Simulation summary

MACE-MPA-0 (machine-learned potential) predicts that neutral interstitial H (H_i) in TiPtSe3Te in P3m1, No. 156 (24-atom cell, from the pure elements) (remark: doubtful: it includes the strain energy of another functional's geometry) has a defect formation enthalpy ΔHf of 0.59 eV. r2SCAN gives ScCr3W2 in Cm, No. 8 an enthalpy of formation of 0.39 eV atom⁻¹. r2SCAN+SOC gives a neutral Si vacancy (V_Si) in YRh2GaSi in P4/nmm, No. 129 (30-atom cell) a D(E) averaged from about 0.4 eV below to about 0.4 eV above EF of 0.500 states/eV per atom. rVV10 gives Bi2PoSe2 in R3m (remark: doubtful: the gap is so narrow that the bands may be inverted) a mh* (harmonic average over directions) of 0.164 m_e. r2SCAN gives SrZrF6 in Fm-3m a lattice parameter a of 8.869 angstrom, a calculated density of 2.788 g/cm³, a ⟨dNN⟩ of 2.068 angstrom and a mean nearest-neighbour (NN) distance of strontium for a coordination number of 6 of 2.417 angstrom. MS-PBEl predicts that In3Ga3S2Te4 in Cm, No. 8 (remark: doubtful: it includes the strain energy of another functional's geometry) has an enthalpy of formation of -0.35 eV atom⁻¹. HSE06 predicts that a neutral Sn vacancy (V_Sn) in ZrPdNiSn in F-43m, No. 216 (32-atom cell, from the pure elements) (remark: doubtful: it includes the strain energy of another functional's geometry) has a defect formation enthalpy ΔHf of 3.21 eV. WC gives 211 MAX phase Ta2AlC a D(E) averaged from about 0.4 eV below to about 0.4 eV above EF of 0.312 states/eV per atom. HSEsol gives the (1 1 0) surface of Ni5CuAl4 in P4/mmm, No. 123 (4.1 Å film) a D(E) averaged from about 0.2 eV below to about 0.2 eV above EF of 0.421 states/eV per atom. r2SCAN predicts that Ga3AlP4 in I2_12_12_1, No. 24 has a lattice parameter a of 5.459 angstrom, a b of 5.459 angstrom and a unit cell dimension c of 21.84 angstrom. WC gives Y3PdCu2 in P4/mmm a D(E) averaged from about 0.2 eV below to about 0.2 eV above EF of 0.743 states/eV per atom. r2SCAN predicts that Zr2InAl in I4/mmm, No. 139 has an enthalpy of formation of -0.45 eV atom⁻¹. r2SCAN gives K incorporated on the Ba sublattice (K_Ba) (14-fold site) in Ba3Ga2Al3 in P6_3/mmc, No. 194 (1 in 12) a lattice parameter a of 5.951 angstrom, a unit cell dimension c of 14.69 angstrom, an avg. dopant–NN distance (14 neighbors) of 3.568 angstrom and a ΔV_atom/V_atom of -0.066 %. r2SCAN gives Cs3Rb3Bi2 in P3m1, No. 156 (remark: without LO-TO splitting) an ω_max(Γ) of 79 cm⁻¹. HISS predicts that Au incorporated on the Pt sublattice (Au_Pt) (6-fold site) in UPt5 in F-43m, No. 216 (5% Au) has a D(E) averaged from about 0.4 eV below to about 0.4 eV above EF of 0.410 states/eV per atom, a spin polarization near EF of 0.93 %, a net spin magnetization integrated over the cell of 7.973 μB and a largest local magnetic moment (spin contribution) of 1.948 μB. r2SCAN0 gives a neutral vanadium vacancy (Vac_V) in Ti2VO6 in P4_2/mnm, No. 136 (36-atom cell) a calculated largest Eg near the Fermi energy of 2.270 eV, a calculated energy gap between occupied and unoccupied states of 0.000 eV and a largest local magnetic moment (spin contribution) of 0.125 μB. MACE-MPA-0 (machine-learned potential) predicts that L12 AgCu3 in Pm-3m, No. 221 has an incompressibility of 117 GPa. HSE06 predicts that Ag8Sb in I4/mmm, No. 139 has a D(E) averaged from about 0.2 eV below to about 0.2 eV above EF of 0.229 states/eV per atom. HLE17 gives MgFe3O5 in Cmcm, No. 63 (remark: not the ground state) a D(E) averaged from about 0.4 eV below to about 0.4 eV above EF of 0.312 states/eV per atom, a spin polarization near EF of -99.78 % and a largest local magnetic moment (spin contribution) of 3.932 μB. r2SCAN predicts that Se incorporated on the S sublattice (Se_S) in WC-type HfS (1 in 18) has a lattice parameter a of 3.400 angstrom, a unit cell dimension c of 3.445 angstrom, an avg. dopant–NN distance (6 neighbors) of 2.655 angstrom and a ΔV_atom/V_atom of 0.727 %. HSE06 predicts that the (1 0 0) surface of MoCo3Ni4 in I4/mmm, No. 139 (8.7 Å film) has a D(E) averaged from about 0.2 eV below to about 0.2 eV above EF of 0.241 states/eV per atom, a spin polarization near EF of 0.04 % and a largest local magnetic moment (spin contribution) of 2.245 μB. PBEsol predicts that a neutral Cu vacancy in NiAgCu2 in I4/mmm (32-atom cell, from the pure elements) has a defect formation enthalpy ΔHf of 1.21 eV. r2SCAN gives Ga6Al3As5TeSb3 in Cm, No. 8 (close pair) a closest separation of the Te atom pair of 4.135 angstrom. HSE06 gives Pd incorporated on the Sn sublattice (Pd_Sn) in CdSnP2 chalcopyrite (1 in 8) a calculated largest Eg near the Fermi energy of 0.440 eV and a calculated energy gap between occupied and unoccupied states of 0.000 eV. As measured, undoped CdSnP2 (I-42d) has a band gap of 1.17 eV. HSE06 gives the (0 1 0) surface of ZrTiTe3 in P2_1/m, No. 11 (5.7 Å film) (remark: doubtful: it includes the strain energy of another functional's geometry) a surface energy γ of 0.54 J/m^2. HSE06 gives the (1 0 0) surface of Zr8Au in I4/mmm, No. 139 (9.6 Å film) a calculated energy band gap of 0.00 eV. PET-MAD-S 1.6 (machine-learned potential) predicts that Pb2HgSnTeSe3 in Pm has a largest normal-mode wavenumber at the simulation cell's Brillouin-zone center of 139.0 cm⁻¹. RS-DDH gives Bi incorporated on the Cd sublattice (Bi_Cd) in Cu2CdSiS2Se2 in C2, No. 5 (1 in 4) (remark: doubtful: the k-mesh, or the interpolation on it, may be too coarse) a calculated largest Eg near the Fermi energy of 0.754 eV, a net spin magnetization integrated over the cell of 0.500 μB and a largest local magnetic moment (spin contribution) of 0.140 μB. r2SCAN predicts that CdTiTeO6 in P312, No. 149 (remark: doubtful) has a mh* (harmonic average over directions) of 2.078 m_e. PBEsol predicts that PbCdHg2Se4 in I-42m has an incompressibility of 46 GPa. r2SCAN predicts that Li incorporated on the Zn sublattice (Li_Zn) in YCuZn in P31m, No. 157 (1 in 9) has a D(E) averaged from about 0.4 eV below to about 0.4 eV above EF of 0.671 states/eV per atom. HSE06 gives Se incorporated on the Te sublattice (Se_Te) (site 1 of 2) in Y4SnPTe2 in P2/m, No. 10 (1 in 8) a D(E) averaged from about 0.4 eV below to about 0.4 eV above EF of 0.253 states/eV per atom.